Computed values

[PBE] In2AlSb2As [Imm2], (100) face, t_film = 8.8 Å: calculated energy band gap = 0.85 eV
[PBE+D3(BJ)] MoSSe [P63mc], sheet, 1L nanosheet: calculated energy band gap = 1.66 eV [measured: MoSSe (Janus 1H monolayer, P3m1): optical gap = 1.75 eV (monolayer, 77 K, photoluminescence)]
[rev-vdW-DF2] β-gallium(II) selenide, sheet, layer count 3: calculated energy band gap = 1.17 eV [measured: GaSe (P63/mmc): band gap = 3.0 eV (film, doped, 2 layers, 77 K, scanning tunnelling spectroscopy)]
[HSE03] ordered Sn0.5Ge0.5Se0.75S1.25, sheet: calculated energy band gap = 1.10 eV